First-principles data

Q: What does PBE+D3(BJ) give for tetragonal CS2Ti2 (I4/mmm, no. 139) (under biaxial strain of -0.5% in the (001) plane)?
A: The theoretical bandgap is 0.0 eV.

Task: estimate the rev-vdW-DF2 result for graphite (carbon) (P63/mmc, no. 194) (under biaxial strain of -1% in the (0001) plane).
Answer: V/N 9 Å³ per atom
As measured, unstrained C (P63/mmc) has a volume of 8.82 Å³/atom (diffraction).